Simulation summary

PBE gives Ga5AlAs6 (space group R3) an a of 7.012 Å and a cell length c of 40.02 Å.
PBEsol gives SrBaH4 (space group P4/mmm) an average volume per atom of 18.4 A^3/atom.
HSE06@PBE gives Ga3AlO6 (space group Cm) a calculated widest band gap in the vicinity of the Fermi level of 4.201 eV and a calculated ε(lowest unoccupied) − ε(highest occupied) of 4.201 eV. Experimentally, Al0.5Ga1.5O3 (alloy, monoclinic beta, C2/m) has a band gap of 5.15 eV (film, XPS energy loss onset).
PBEsol gives the (100) surface of argutite (germanium oxide) (6.6-Å-thick slab) an average distance from each atom to its closest neighbor of 1.847 Å, a geometric slab thickness excluding atomic radii of 6.353 Å and a minimum interatomic distance of 1.822 Å.
LDA gives a sheet of 1T-HfSe2 (space group P-3m1) (4 layers) a cleaving energy of 0.26 J/m².
rVV10 predicts that boron nitride (space group P-6m2) has a calculated energy gap of 4.29 eV. When it is measured, the optical gap is 6.04 eV (deep-UV cryogenic micro-photoluminescence of the exciton).
PBEsol gives the (100) surface of V2Al5 (space group P4/mbm) (9.0 Å film) a vacuum work function of 4.25 eV.
PET-OMat-S (machine-learned potential) gives FePtNi6 (space group Fm-3m) a Voigt–Reuss–Hill shear modulus of 93.38 GPa, an isotropic Young's modulus in the Voigt–Reuss–Hill (VRH) scheme of 239.8 GPa, an ω_max(Γ) of the simulation cell of 286.1 1/cm, a ΔE_mix vs. Pm-3m PtNi3 and Pm-3m FeNi3 of 13.19 meV/atom, a Poisson's ratio from the Hill-averaged bulk and shear moduli of 0.284 and a longitudinal sound velocity vl (polycrystalline) of 5.358 km/s.